## LiRuBr4 (I-4)
r²SCAN results
CBM effective mass: 3.21 m0

## HgOSeY (C2, #5)
GGA-PBEsol results
remark: doubtful
orientationally averaged effective hole mass (harmonic average): 0.790 m0

## Mg4SiSn (P4/mmm)
HSE results
computed energy band gap: 0.26 eV

## Ga₃InP₂Sb₂ (P4̄m2, #115), under biaxial strain of -3% in the (001) plane
HSE results
remark: without LO-TO splitting
highest-frequency Γ mode without LO–TO splitting: 350 1/cm

## AgCuMgSnTe₄ (I4̄, #82), -2% [001] uniaxial strain
GW (G0W0@HSE06) results
computed energy band gap: 0.87 eV

## B₆Mo₂W (R3̄m, #166)
rSCAN results
formation energy: -0.23 eV/atom

## WHfSi2 (Imm2)
rMS-RPBEl results
atomic volume: 16.0 Å³/atom

## AsIn₅P₄ (I4̄m2, #119)
GFN1-xTB (tight binding) results
atomic volume: 26.9 Å³/atom

## Al₂GaP₃ (P3m1, #156), under 2 GPa
WC results
atomic volume: 20.2 Å³/atom

## w-boron monoarsenide
r²SCAN results
atomic volume: 13.7 Å³/atom
measured: BAs (F-43m): volume 13.63 Å³/atom (diffraction)

## O₄WY (Cmmm, #65), under biaxial strain of -1% in the (001) plane
GGA-PBEsol results
atomic volume: 12.7 Å³/atom

## Re₂SSe₃ (P3̄m1, #164)
r2SCAN+rVV10 results
formation energy: -0.12 eV/atom